DFT results

Q: What does DFT-r2SCAN give for Ba2SbAsO6 [Cm]?
A: The median optical excitation energy is 7.092 eV.

Task: estimate the DFT-r2SCAN result for TaNb3Ni8Cu4 [Fmm2] (at 10 GPa).
Answer: density of electronic states g(E) within roughly 0.4 eV on either side of the Fermi level 0.556 states/eV per atom

Task: estimate the DFT-r2SCAN result for La12Sn3Al [P4/mmm].
Answer: V/N 31.9 A^3/atom

Q: What does DFT (LDA) give for cubic Hf3N4 [I-43d] (-1.2% uniaxial strain along [111])?
A: The computed lowest direct band-gap energy E_dir is 0.895 eV.
In the lab, unstrained Hf3N4 (cubic Th3P4 type, I-43d) shows a band gap of 1.8 eV (nearly direct; spectroscopy combined with theory, soft X-ray spectroscopy).

Task: estimate the DFT-PBEsol result for Sr2RhAl [R3m].
Answer: elastic constant C13 11.58 GPa, elastic constant C33 29.90 GPa, elastic constant C44 5.03 GPa, Poisson's ratio (Voigt–Reuss–Hill average) 0.358, longitudinal wave speed c_L in a polycrystal 3.112 km s⁻¹ and transverse elastic wave velocity in the polycrystal 1.462 km s⁻¹

Q: What does AM05 give for Nb2MoGe2 [P4/mbm]?
A: The density of electronic states g(E) within roughly 0.2 eV on either side of the Fermi level is 0.642 states/eV per atom.

Q: What does DFT (LDA) give for Pb2CdS3 [Immm]?
A: The θ_D from elastic constants is 239.4 K.

Q: What does DFT-PBEsol give for CoWAs2 [P63/mmc]?
A: The density of electronic states g(E) within roughly 0.2 eV on either side of the Fermi level is 0.511 states/eV per atom, the polycrystalline shear modulus in the Voigt-Reuss-Hill approximation is 105.9 GPa, the polycrystalline Young's modulus (Hill) is 270.4 GPa, the elastic constant C11 is 293.2 GPa, the elastic constant C12 is 135.0 GPa and the elastic constant C13 is 153.8 GPa.

Task: estimate the rSCAN result for NiAlSn [F-43m] (on the lattice of NiAlGe).
Answer: density of electronic states g(E) within roughly 0.2 eV on either side of the Fermi level 0.283 states/eV per atom, mean carrier speed at the Fermi energy 10.63 10⁵ m/s and largest local magnetic moment (spin contribution) 0.000 μB

Q: What does MACE-MPA-0 (machine-learned potential) give for Hf3Ti3Ir2 [R32] (remark: doubtful: it relaxed to a cell whose proportions differ from the given one's by over 8%)?
A: The V/N is 17.6 A^3/atom.

Q: What does PET-OMAD-S (machine-learned potential) give for Zn3AsCl3 [Pm]?
A: The polycrystalline shear modulus in the Voigt-Reuss-Hill approximation is 12.48 GPa, the polycrystalline Young's modulus (Hill) is 32.54 GPa, the Poisson's ratio (Voigt–Reuss–Hill average) is 0.304, the longitudinal wave speed c_L in a polycrystal is 3.522 km s⁻¹, the transverse elastic wave velocity in the polycrystal is 1.868 km s⁻¹ and the θ_D from elastic constants is 212.5 K.

Task: estimate the DFT-PBEsol result for Y4Pb5Ge [C2/m].
Answer: density of electronic states g(E) within roughly 0.2 eV on either side of the Fermi level 0.505 states/eV per atom

Task: estimate the DFT-PBEsol result for AlB2-type PuB2 (+3% uniaxial strain along [0001]) (remark: not the ground state).
Answer: density of electronic states g(E) within roughly 0.2 eV on either side of the Fermi level 1.802 states/eV per atom, mean carrier speed at the Fermi energy 1.315 10⁵ m/s, spin polarisation near the Fermi level 73.24 %, largest local magnetic moment (spin contribution) 3.685 μB, energy relative to the unstrained structure 9.390 meV/atom and σ_uniaxial (tensile > 0) 8.797 GPa

Task: estimate the DFT-r2SCAN result for Be3CdS4 [P-43m] (on the lattice of Be3ZnS4).
Answer: incompressibility 115 GPa

Task: estimate the HSE06+D3(BJ) result for HfZr3STe7 [P3m1].
Answer: density of electronic states g(E) within roughly 0.4 eV on either side of the Fermi level 0.163 states/eV per atom

Q: What does DFT-PBEsol give for CaIr5 [P6/mmm] (on the lattice of CaCo5)?
A: The computed electronic band gap is 0.00 eV.

Q: What does HSE06+D3(BJ) give for C8H7BrO2 [P-1] (-2% biaxial strain in the (001) plane)?
A: The computed lowest direct band-gap energy E_dir is 3.300 eV.

Task: estimate the GLLB-SC result for PbH3Cl [Cmc21] (at 1 GPa) (remark: doubtful).
Answer: hole conductivity effective mass (directional harmonic mean) 1.531 m0

Task: estimate the DFT-r2SCAN result for ReRh5Ni2 [I4/mmm] (at 8 GPa).
Answer: net magnetic moment μ 0.21 μ_B/atom

Task: estimate the DFT-PBEsol result for NaScTe2 [R-3m] (on the lattice of NaLuTe2).
Answer: incompressibility 27 GPa

Q: What does DFT-PBEsol give for Sr3V2O8 [C2] (remark: doubtful)?
A: The hole conductivity effective mass (directional harmonic mean) is 2.100 m0.

Task: estimate the DFT-r2SCAN result for ScCo2TaO6 [R3] (remark: doubtful: the cells may be in different spin or electronic states, so their differences needn't come from the stated change; without LO-TO splitting).
Answer: highest phonon wavenumber at q = 0 (without LO–TO splitting) 744 1/cm

Task: estimate the PBEsol+DMFT result for Ru3RhCo6 [P3m1] (+1.5% uniaxial strain along [1-100]).
Answer: maximum dynamically screened moment of a d shell in the paramagnetic state 0.830 μB, largest instantaneous d-shell magnetic moment 1.661 μB and quasiparticle mass renormalization 1.934

Q: What does DFT-r2SCAN give for Ti4AgAl5 [P4/mmm]?
A: The V/N is 16.1 A^3/atom.

Task: estimate the DFT-r2SCAN result for Pt5NiGe3 [Amm2] (at 12 GPa).
Answer: length of lattice vector a 3.486 Å, lattice constant b 11.34 Å, c lattice constant 6.441 Å, density 16.33 g cm⁻³, mean NN distance 2.424 Å and minimum distance from Ge to its nearest neighbors 2.347 Å

Task: estimate the DFT-r2SCAN result for Ir3NiCu2 [P4mm] (on the lattice of Co3NiCu2).
Answer: density of electronic states g(E) within roughly 0.2 eV on either side of the Fermi level 0.692 states/eV per atom

Task: estimate the r2SCAN+rVV10 result for HfZrSnTe6 [P3m1] (-0.8% biaxial strain in the (11-20) plane).
Answer: V/N 31.4 A^3/atom

Task: estimate the DFT (LDA) result for filled beta-cristobalite-type CsTaN2 (remark: doubtful).
Answer: hole conductivity effective mass (directional harmonic mean) 0.473 m0

Q: What does DFT-PBEsol give for Zn4TeSSe2 [P1]?
A: The ΔE_f is -0.61 eV per atom.

Task: estimate the MACE-MPA-0 (machine-learned potential) result for BaMgF4 [Cmcm] (+3% uniaxial strain along [010]).
Answer: V/N 15.7 A^3/atom
In the lab, unstrained BaMgF4 (Cmc21) shows a volume of 14.50 Å³/atom (200 K, diffraction).

Task: estimate the DFT-r2SCAN result for FeTi2Te4 [C2/m].
Answer: θ_D from elastic constants 305.1 K

Task: estimate the HSEsol result for NbHfPt2S8 [C2/m].
Answer: computed electronic band gap 0.00 eV